First-principles data

- Hf6AlSiC4 (space group P-6m2): MACE-MPA-0 (machine-learned potential) enthalpy of formation -0.9 eV/atom
- rutile titanium(IV) oxide, -1% biaxial strain in the (001) plane: r²SCAN+D3(BJ) (remark: without LO-TO splitting) highest optical phonon frequency at Γ 840 cm^-1; vs experiment: unstrained TiO2 (rutile, P42/mnm): highest zone-centre phonon 826 cm⁻¹ (B2g, highest Raman-active mode)
- rock-salt scandium(III) nitride: DFT-PBE V/N 11 Å3/atom; vs experiment: volume 11.46 Å³/atom (diffraction)
- Ti2N2O (space group Cmc21): RPBE average electron effective mass 0.97 m₀